Crystal  Symmetry  System  lab value  Functional  Remark  Result
A-type Y2O3  P-3m1  +1.6% biaxial strain in the (0001) plane  unstrained Y2O3 (Ia-3): highest zone-centre phonon 592 cm⁻¹ (powder, Raman)  r2SCAN  without LO-TO splitting  top zone-centre optical mode 482 cm^-1
CaScCu2Ge2 (calcium scandium copper germanide)  P-3m1, no. 164  -  -  r²SCAN-L  -  mean atomic volume 18.2 Å³ per atom
TaTi2SiC4  P3m1  -  -  PBEsol  without LO-TO splitting  top zone-centre optical mode 753 cm^-1
BaCO3  R3m, no. 160  +1% biaxial strain in the (0001) plane  -  PBEsol  -  ΔE vs. the undeformed cell 0.880 meV atom⁻¹; average in-plane stress (tensile positive) 0.974 GPa
CaAuSb  P63mc  +1.2% uniaxial strain along [1-100]  -  revTPSS  -  electronic density of states near the Fermi level (within about 0.2 eV) 0.088 states/eV per atom
ordered Ge1.5Si1.5C  R3m, no. 160  -  -  PBEsol  -  electronic density of states near the Fermi level (within about 0.2 eV) 0.172 states/eV per atom
ZrRhSi (zirconium rhodium silicide)  Pnma, no. 62  -  -  r2SCAN  -  mean atomic volume 16.0 Å³ per atom
Cu3Ni3Sn2  Fmmm  -  -  WC  -  electronic density of states near the Fermi level (within about 0.2 eV) 0.572 states/eV per atom
CaAuAs (calcium gold arsenide)  P-6m2, no. 187  -  -  HSE06  -  heat of formation -0.90 eV/atom
Bi3SbGe2O10  P1, no. 1  -  -  HSE06  doubtful: it includes the strain energy of another functional's geometry  ΔE_mix vs. Cmc21 Bi2GeO5 and Cmc21 Sb2GeO5 3.055 meV atom⁻¹
chalcopyrite CuInS2  I-42d, no. 122  -  band gap 1.5 eV (chalcopyrite, 298 K)  HISS  -  calculated smallest direct gap 1.691 eV
ordered Ga0.75Al0.25As0.5Sb0.5  Pmm2, no. 25  -  -  evGW@r²SCAN  -  calculated smallest direct gap 1.019 eV